DFT results

cubic LaNiBi in F-43m, No. 216 by r²SCAN → computed bandgap energy 0.50 eV
monoclinic Pb2SnF6 in P2/c, No. 13 by r2SCAN+rVV10 → V/N 16.4 A^3/atom
orthorhombic RaSrHf2O6 in Cmcm, No. 63 by PBEsol, of the electrons alone, at long wavelengths → refractive index 2.162, double refraction 0.014
Be2B2O3 in I41/amd by r²SCAN → net magnetic moment μ 0.00 Bohr magnetons per atom
tetragonal BaSi2As2 in P4_2mc, No. 105 by r²SCAN → net magnetic moment μ 0.00 Bohr magnetons per atom
orthorhombic PbAl2O4 (lead aluminate) in Ama2, No. 40 by HSE06 → computed bandgap energy 5.27 eV
CsAlCl4 in Pnma by r2SCAN+rVV10 → V/N 31.1 A^3/atom [measured: volume 32.35 Å³/atom (diffraction)]
SnBrF3 in Cmc21 by rev-vdW-DF2 → E_form -1.96 eV/atom
tetragonal SiO2 (silicon dioxide) in I4/mcm, No. 140 by HSE06 → computed bandgap energy 6.85 eV [measured: SiO2 (P3221): optical gap 8.5 eV (the onset of absorption, not the exciton's peak, at 80 K, by optical absorption, on a single crystal)]
tetragonal ZrBeSi in I4_1md, No. 109 by r²SCAN → density 4.87 g/cm^3, D(E_F) 0.06 per eV per atom [measured: ZrBeSi (filled NiAs type, P63/mmc): density 4.95 g/cm³ (X-ray diffraction)]
orthorhombic Cs2HfO3 in Cmcm, No. 63 by r2SCAN+rVV10 → net magnetic moment μ 0.00 Bohr magnetons per atom
monoclinic K4GeSi2Te6 in C2, No. 5 by at 0 K, r2SCAN → largest linear electro-optic coefficient at constant strain 14.31 pm/V, constant-strain EO figure of merit n³r in the most favorable direction 268.2 pm/V, maximum clamped n³r/ε (ε along the applied field) 13.20 pm/V